* Os2P2NCl [No. 7]: LDA enthalpy of formation -0.1 eV atom⁻¹
* InGa2N3 [No. 186]: LDA enthalpy of formation -0.5 eV atom⁻¹
* HfPtGe2 [No. 31]: PET-OMAD-S (machine-learned potential) enthalpy of formation -0.5 eV atom⁻¹
* TiSiC2 [P3m1]: r2SCAN enthalpy of formation -0.3 eV atom⁻¹
* NiZnSn8 [No. 21]: r2SCAN enthalpy of formation 0.1 eV atom⁻¹
* Sc3YIn2Ga3N9 [No. 157]: PBE (remark: doubtful: it includes the strain energy of another functional's geometry) enthalpy of formation -0.7 eV atom⁻¹
* PbSi4C3Ge2 [No. 156]: optB86b-vdW (remark: doubtful: it includes the strain energy of another functional's geometry) enthalpy of formation 0.1 eV atom⁻¹
* HfZr3Se8 [No. 115]: revTPSS (remark: doubtful: it includes the strain energy of another functional's geometry) enthalpy of formation -1.1 eV atom⁻¹
* Ag3Sn [No. 187]: LDA enthalpy of formation 0.1 eV atom⁻¹; vs expt.: Ag3Sn (Pmmn): formation enthalpy = -16.8 kJ/mol (298 K)
* Co4GeSi [Pmc21], spins ferromagnetic: rVV10 (remark: doubtful: it includes the strain energy of another functional's geometry) enthalpy of formation -0.2 eV atom⁻¹
* In3Ga3AlSb7 [No. 160]: r²SCAN+D3(BJ) (remark: doubtful: it includes the strain energy of another functional's geometry) enthalpy of formation -0.2 eV atom⁻¹
* Ge2SbBiS5 [No. 156]: MACE-MPA-0 (machine-learned potential) (remark: doubtful: it includes the strain energy of another functional's geometry) enthalpy of formation -0.2 eV atom⁻¹
* Pb4Sb2O [I4/mmm]: PBE enthalpy of formation -0.2 eV atom⁻¹
* Ba3ReH7 [P63/mmc]: PBEsol enthalpy of formation -0.4 eV atom⁻¹
* Ge3Sb2Se3Te3 [C2/m]: PBEsol enthalpy of formation -0.1 eV atom⁻¹
* CoPt [No. 44]: MACE-MPA-0 (machine-learned potential) enthalpy of formation -0.1 eV atom⁻¹; vs expt.: CoPt (P4/mmm): formation enthalpy = -25 kJ/mol (thermochemical compilation)
* Re2HgGa [No. 123]: r2SCAN enthalpy of formation 0.7 eV atom⁻¹
* ZrSiC2 [No. 156]: PBEsol enthalpy of formation 0.0 eV atom⁻¹
* WAg [No. 67]: LDA enthalpy of formation 0.3 eV atom⁻¹
* SrAl2Ge2 [No. 164]: r2SCAN enthalpy of formation -0.5 eV atom⁻¹
* SbTe3 [No. 160]: PBEsol enthalpy of formation 0.1 eV atom⁻¹
* CaMgPBr [No. 160]: PBE+D3(BJ) enthalpy of formation -1.4 eV atom⁻¹
* In4Ga2P3Sb2As [No. 8]: PBEsol enthalpy of formation -0.2 eV atom⁻¹
* VAl [P-6m2]: PBEsol enthalpy of formation -0.1 eV atom⁻¹